PET-OMAD-S (machine-learned potential) run on ZrSc3Ru4 (Im-3m) finished: shear modulus (Hill average) = 59.21 GPa, Young's modulus (Hill average) = 157.1 GPa, highest zone-centre vibration of the computed cell = 268.4 cm⁻¹, energy of mixing from ZrRu and ScRu in the Pm-3m structure = -38.90 meV/atom, Poisson's ratio (Hill average) = 0.326, longitudinal speed of sound in a polycrystal = 5.306 km/s
DFT (PBEsol) run on Cs₂GeF₆ (Fm3̄m) finished: shear modulus (Hill average) = 6.75 GPa, Young's modulus (Hill average) = 17.99 GPa, elastic constant C11 = 26.61 GPa, elastic constant C12 = 13.58 GPa, elastic constant C44 = 6.90 GPa
DFT (PBE) run on GaB2P3 (P3m1) finished: shear modulus (Hill average) = 83.53 GPa, Young's modulus (Hill average) = 201.9 GPa, elastic constant C11 = 215.2 GPa, elastic constant C12 = 47.85 GPa, elastic constant C13 = 55.86 GPa, elastic constant C33 = 304.0 GPa
DFT (PBEsol) run on BaSiF₆ (R3̄m) finished: shear modulus (Hill average) = 27.66 GPa, Young's modulus (Hill average) = 72.10 GPa, elastic constant C11 = 102.4 GPa, elastic constant C12 = 42.38 GPa, elastic constant C13 = 32.10 GPa
DFT (PBEsol) run on AlBP₂ (R3m) finished: shear modulus (Hill average) = 72.28 GPa, Young's modulus (Hill average) = 177.3 GPa, elastic constant C11 = 198.2 GPa, elastic constant C12 = 48.08 GPa, elastic constant C13 = 52.46 GPa
DFT (PBEsol) run on SrGaGeH (P3m1), biaxially strained by +1% in the (0001) plane finished: shear modulus (Hill average) = 41.25 GPa, Young's modulus (Hill average) = 96.44 GPa, elastic constant C11 = 131.8 GPa, elastic constant C12 = 27.49 GPa, elastic constant C13 = 20.98 GPa
PET-OMAD-S (machine-learned potential) run on ordered K₂Te₀.₅Se₀.₅ (P4/mmm) finished: shear modulus (Hill average) = 8.03 GPa, Young's modulus (Hill average) = 20.48 GPa, highest zone-centre vibration of the computed cell = 144.9 cm⁻¹, energy of mixing from K2Te and K2Se in the Fm-3m structure = 6.769 meV/atom, Poisson's ratio (Hill average) = 0.275, longitudinal speed of sound in a polycrystal = 3.222 km/s
PET-OMat-S (machine-learned potential) run on BeHgS₂ (R3m) finished: shear modulus (Hill average) = 28.00 GPa, Young's modulus (Hill average) = 73.11 GPa, elastic constant C11 = 86.19 GPa, elastic constant C12 = 38.13 GPa, elastic constant C13 = 45.58 GPa, elastic constant C33 = 157.6 GPa
DFT (PBEsol) run on GaInBP₃ (P3m1) finished: shear modulus (Hill average) = 46.98 GPa, Young's modulus (Hill average) = 119.5 GPa, elastic constant C11 = 137.7 GPa, elastic constant C12 = 55.61 GPa, elastic constant C13 = 48.71 GPa
MACE-MPA-0 (machine-learned potential) run on AgLa (Pm3̄m) finished: shear modulus (Hill average) = 16.33 GPa, Young's modulus (Hill average) = 44.00 GPa, elastic constant C11 = 62.03 GPa, elastic constant C12 = 41.14 GPa, elastic constant C44 = 22.03 GPa, Poisson's ratio (Hill average) = 0.347; vs observed: C11 60.3 GPa (270 K, elastic constant measurement), C12 43.2 GPa (270 K, elastic constant measurement), C44 20.9 GPa (270 K, elastic constant measurement)
DFT (PBEsol) run on Sc₄Ni₃PdSb₄ (P4̄3m) finished: shear modulus (Hill average) = 65.18 GPa, Young's modulus (Hill average) = 164.1 GPa, highest zone-centre vibration of the computed cell = 262.8 cm⁻¹, energy of mixing from ScNiSb and ScPdSb in the F-43m structure = 8.394 meV/atom, Poisson's ratio (Hill average) = 0.259, longitudinal speed of sound in a polycrystal = 5.380 km/s
DFT (PBE) run on BaSrCd₄As₄ (C2/m) finished: shear modulus (Hill average) = 26.44 GPa, Young's modulus (Hill average) = 66.51 GPa, highest zone-centre vibration of the computed cell = 169.0 cm⁻¹, energy of mixing from BaCd2As2 and SrCd2As2 in the P-3m1 structure = 4.160 meV/atom, Poisson's ratio (Hill average) = 0.258, longitudinal speed of sound in a polycrystal = 3.702 km/s
PET-OMAD-S (machine-learned potential) run on AlBAs₂ (P4̄m2) finished: shear modulus (Hill average) = 52.52 GPa, Young's modulus (Hill average) = 132.1 GPa, highest zone-centre vibration of the computed cell = 593.9 cm⁻¹, Poisson's ratio (Hill average) = 0.258, longitudinal speed of sound in a polycrystal = 6.105 km/s, transverse speed of sound in a polycrystal = 3.488 km/s
DFT (PBEsol) run on HfSiC₂ (P3m1) finished: shear modulus (Hill average) = 61.35 GPa, Young's modulus (Hill average) = 164.3 GPa, elastic constant C11 = 284.6 GPa, elastic constant C12 = 101.7 GPa, elastic constant C13 = 131.4 GPa
PET-OMAD-S (machine-learned potential) run on MgScB₄ (Pmmm) finished: shear modulus (Hill average) = 152.9 GPa, Young's modulus (Hill average) = 350.0 GPa, highest zone-centre vibration of the computed cell = 802.9 cm⁻¹, energy of mixing from MgB2 and ScB2 in the P6/mmm structure = 14.54 meV/atom, Poisson's ratio (Hill average) = 0.145, longitudinal speed of sound in a polycrystal = 10.67 km/s
DFT (PBEsol) run on SnPb₃Se₄ (Pm3̄m) finished: shear modulus (Hill average) = 29.72 GPa, Young's modulus (Hill average) = 75.48 GPa, highest zone-centre vibration of the computed cell = 98.19 cm⁻¹, Poisson's ratio (Hill average) = 0.270, longitudinal speed of sound in a polycrystal = 3.467 km/s, transverse speed of sound in a polycrystal = 1.946 km/s
DFT (PBEsol) run on rock-salt YN finished: shear modulus (Hill average) = 128.4 GPa, Young's modulus (Hill average) = 308.1 GPa, elastic constant C11 = 347.7 GPa, elastic constant C12 = 82.62 GPa, elastic constant C44 = 125.7 GPa, Poisson's ratio (Hill average) = 0.200
DFT (PBEsol) run on cubic BAs (F-43m), at 9 GPa finished: shear modulus (Hill average) = 138.5 GPa, Young's modulus (Hill average) = 329.4 GPa, elastic constant C11 = 319.3 GPa, elastic constant C12 = 105.5 GPa, elastic constant C44 = 164.6 GPa; vs observed: BAs (F-43m) at ambient pressure: C12 76 GPa (single crystal, 295 K, picosecond interferometry); BAs (cubic, F-43m) at ambient pressure: Young's modulus 388 GPa (single crystal), C11 285 GPa (single crystal, 298 K), C44 149 GPa (single crystal, 298 K); BAs (zinc blende, F-43m) at ambient pressure: shear modulus 128 GPa (single crystal, from measured elastic constants)
PET-OMAD-S (machine-learned potential) run on SrGaSiH (P3m1) finished: shear modulus (Hill average) = 38.60 GPa, Young's modulus (Hill average) = 92.88 GPa, elastic constant C11 = 133.0 GPa, elastic constant C12 = 35.83 GPa, elastic constant C13 = 26.06 GPa, elastic constant C33 = 62.02 GPa
PET-OMAD-S (machine-learned potential) run on Al₆P₅N (P31m) finished: shear modulus (Hill average) = 42.59 GPa, Young's modulus (Hill average) = 111.0 GPa, highest zone-centre vibration of the computed cell = 594.0 cm⁻¹, energy of mixing from AlN and AlP in the P63mc structure = 72.98 meV/atom, Poisson's ratio (Hill average) = 0.303, Vickers hardness (empirical estimate) = 6.431 GPa
PET-OMAD-S (machine-learned potential) run on 3C-Ag finished: shear modulus (Hill average) = 40.62 GPa, Young's modulus (Hill average) = 108.8 GPa, elastic constant C11 = 148.2 GPa, elastic constant C12 = 94.60 GPa, elastic constant C44 = 53.71 GPa, Poisson's ratio (Hill average) = 0.339; vs observed: shear modulus 29 GPa (fcc), Young's modulus 75 GPa (fcc), C11 124 GPa (A1, single crystal, 298 K, adiabatic), C12 93.4 GPa (single crystal, 293 K), C44 46.5 GPa (single crystal, 300 K), Poisson's ratio 0.379 (298 K)
PBE+D3(BJ) run on GaBNAs (P6̄m2) finished: shear modulus (Hill average) = 42.76 GPa, Young's modulus (Hill average) = 107.5 GPa, elastic constant C11 = 387.2 GPa, elastic constant C12 = 139.4 GPa, elastic constant C13 = 2.36 GPa, elastic constant C33 = 29.07 GPa
PET-OMAD-S (machine-learned potential) run on ordered Hg₀.₅Zn₀.₅S (R3m) finished: shear modulus (Hill average) = 22.65 GPa, Young's modulus (Hill average) = 60.92 GPa, elastic constant C11 = 96.15 GPa, elastic constant C12 = 46.37 GPa, elastic constant C13 = 46.50 GPa, elastic constant C33 = 120.3 GPa
DFT (PBEsol) run on rhombohedral Al₄C₃, under uniaxial strain of +1.6% in the [0001] direction finished: shear modulus (Hill average) = 111.7 GPa, Young's modulus (Hill average) = 271.1 GPa, elastic constant C11 = 328.8 GPa, elastic constant C12 = 118.0 GPa, elastic constant C13 = 48.03 GPa
DFT (PBEsol) run on sulvanite Cu₃NbS₄ finished: shear modulus (Hill average) = 28.02 GPa, Young's modulus (Hill average) = 69.85 GPa, elastic constant C11 = 107.2 GPa, elastic constant C12 = 15.26 GPa, elastic constant C44 = 19.87 GPa
DFT (PBEsol) run on akimotoite (MgSiO3) (R-3), at 3 GPa finished: shear modulus (Hill average) = 130.9 GPa, Young's modulus (Hill average) = 326.8 GPa, elastic constant C11 = 455.9 GPa, elastic constant C12 = 157.0 GPa, elastic constant C13 = 92.38 GPa; vs observed: MgSiO3 (R-3) at ambient pressure: C12 153 GPa (single crystal, Brillouin spectroscopy at room conditions); MgSiO3 (ilmenite, R-3) at ambient pressure: shear modulus 132 GPa (298 K, Voigt-Reuss-Hill average), C11 472 GPa (single crystal), C13 70 GPa (single crystal); MgSiO3 (phase not stated) at ambient pressure: Young's modulus 90 GPa (ceramic)
PET-OMAD-S (machine-learned potential) run on AlB2-type VB₂ (P6/mmm), pressurized to 10 GPa finished: shear modulus (Hill average) = 248.0 GPa, Young's modulus (Hill average) = 579.1 GPa, elastic constant C11 = 672.0 GPa, elastic constant C12 = 129.3 GPa, elastic constant C13 = 139.9 GPa, elastic constant C33 = 478.4 GPa; vs observed: VB2 (P6/mmm) at ambient pressure: Young's modulus 510 GPa
PET-OMAD-S (machine-learned potential) run on InGaAl₂P₄ (P4̄2m) finished: shear modulus (Hill average) = 37.99 GPa, Young's modulus (Hill average) = 97.91 GPa, elastic constant C11 = 111.4 GPa, elastic constant C12 = 60.71 GPa, elastic constant C13 = 60.22 GPa, elastic constant C33 = 109.1 GPa
PET-OMat-S (machine-learned potential) run on VTaC₂ (P6̄m2) finished: shear modulus (Hill average) = 75.26 GPa, Young's modulus (Hill average) = 203.7 GPa, elastic constant C11 = 311.8 GPa, elastic constant C12 = 264.9 GPa, elastic constant C13 = 87.44 GPa, elastic constant C33 = 581.3 GPa
PET-OMAD-S (machine-learned potential) run on RuCuNb2 (P4/mmm) finished: shear modulus (Hill average) = 44.35 GPa, Young's modulus (Hill average) = 123.1 GPa, elastic constant C11 = 250.6 GPa, elastic constant C12 = 145.9 GPa, elastic constant C13 = 170.5 GPa, elastic constant C33 = 189.1 GPa
PET-OMAD-S (machine-learned potential) run on brizziite (NaSbO₃) finished: shear modulus (Hill average) = 35.31 GPa, Young's modulus (Hill average) = 91.53 GPa, elastic constant C11 = 196.9 GPa, elastic constant C12 = 89.46 GPa, elastic constant C13 = 25.53 GPa, elastic constant C33 = 85.32 GPa
PET-OMAD-S (machine-learned potential) run on Ga₂NP (P4̄m2) finished: shear modulus (Hill average) = 64.92 GPa, Young's modulus (Hill average) = 163.8 GPa, elastic constant C11 = 223.5 GPa, elastic constant C12 = 37.71 GPa, elastic constant C13 = 85.14 GPa, elastic constant C33 = 166.0 GPa